Computed values

LaPd2Ga (space group P63/mmc), (10-10) surface, 11.4 Å film / vdW-DF3-opt1 (remark: doubtful: it includes the strain energy of another functional's geometry) / surface energy 1.58 J/m²
Sr-Mg-In compound Sr$_{8}$MgIn$_{2}$ (space group #71), point defect Al$_{\mathrm{In}}$, 1 in 6 / HSE06 (remark: doubtful: it includes the strain energy of another functional's geometry) / substitution energy 0.85 eV
GaAl$_{2}$P$_{2}$Sb (space group #8) / r2SCAN / energy of formation -0.48 eV per atom
dinickel germanide (space group #194), point defect Sn$_{\mathrm{Ge}}$, 1 in 12 / r2SCAN / substitution energy 0.60 eV
ReCl$_{2}$Br$_{2}$ (space group #71) / r2SCAN / largest spin moment on one atom 1.496 μB
MgAlGaGeN$_{4}$ (space group #46) / mBJ / onset of strong absorption (10 per μm) 4.650 eV / reflectance at 589 nm 13.34 % / refractive index at 589 nm 2.151 / extinction coefficient at 589 nm 0.022 / refractive index at 193 nm 2.632 / extinction coefficient at 193 nm 0.507
Sc-Pd-Ag compound ScPd$_{9}$Ag$_{2}$ (space group #123), neutral point defect V$_{\mathrm{Ag}}$, 24-atom cell / r2SCAN / mean outward shift of the defect site's first shell of neighbours -0.048 Å / largest shift of a host atom 0.092 Å
Zr-In-Al compound Zr$_{2}$InAl (space group #139), (100) facet, 6.5 Å film / r2SCAN / density of states within about 0.2 eV of the Fermi level 0.963 states/eV per atom
Ta-Co-Sn compound Ta$_{2}$Co$_{3}$Sn (space group #194), (10$\bar{1}$0) facet, 12.9 Å film / PBEsol / surface energy 3.03 J/m²
gallium(II) selenide (space group #187) / HSE06+D3(BJ) / calculated widest gap near the Fermi level 1.693 eV / calculated gap between filled and empty levels 1.693 eV [experimental value: band gap 2.12 eV (layered hexagonal, 77 K)]
zirconium niobium carbide ZrNb$_{2}$C$_{3}$ (space group #71), (010) facet, 9.0 Å film / HSE06 / density of states within about 0.2 eV of the Fermi level 0.196 states/eV per atom
magnesium mercury sulfide Mg$_{3}$HgS$_{4}$ (space group #31), point defect P$_{\mathrm{S}}$ (site 1 of 3), 1 in 16 / r2SCAN / lattice constant a 8.179 Å / lattice constant b 7.047 Å / lattice constant c 6.555 Å / mean distance from the doped site to its 4 nearest neighbours 2.533 Å / change in volume per atom 0.654 %
Sr2CuO3 (space group Immm), Hf substituting for Cu, 1 in 5 / r2SCAN / lattice constant a 3.519 Å / lattice constant b 3.967 Å / lattice constant c 12.82 Å / mean distance from the doped site to its 4 nearest neighbours 2.022 Å / change in volume per atom 3.114 %
CdZn4Se2Te3 (space group Cm), Bi substituting for Te (next to 3 Cd and 1 Zn), 1 in 9 / HSE06 (remark: doubtful) / net spin moment of the cell 0.000 μB / largest spin moment on one atom 0.000 μB
Ba1 O8 Ru1 V2 (space group #164) / HSE06 / calculated band gap 0.00 eV
Ca-Cu-Sn compound CaCuSn (space group #189), (10$\bar{1}$0) facet, 19.1 Å film / PBEsol / work function 3.07 eV
Pt-Pd-Zn compound Pt$_{3}$Pd$_{3}$Zn (space group #176), neutral point defect Pt$_{\mathrm{Zn}}$, 28-atom cell / r2SCAN / mean outward shift of the defect site's first shell of neighbours 0.018 Å / largest shift of a host atom 0.043 Å
Sc5Bi4Te (space group I4/m), neutral O interstitial, 30-atom cell, from the pure elements / r2SCAN+D3(BJ) / defect formation energy -2.94 eV
Si$_{11}$Ge (space group #5) / LDA / mean electron mass 0.21 electron masses
TiNi5Si (space group P4/mmm), neutral Ni-on-Ti antisite, 28-atom cell, from the pure elements / PET-OMat-S (machine-learned potential) / defect formation energy 2.32 eV
powellite (calcium molybdenum oxide), vanadium substitutional on Ca, 1 in 8 / PBEsol / net spin moment of the cell 3 μB
GeSi$_{2}$ (space group #38) / HSE06 / calculated widest gap near the Fermi level 0.866 eV / calculated gap between filled and empty levels 0.866 eV
W$_{2}$Mn$_{4}$GeSi (space group #123) / PBEsol+DMFT / largest lasting moment of a d shell in the paramagnet 0.201 μB / largest instantaneous moment of a d shell 1.876 μB / mass enhancement of the quasiparticles 1.274
Y-Pd-Zn compound YPd$_{6}$Zn$_{5}$ (space group #65) / PBEsol / bulk modulus 147 GPa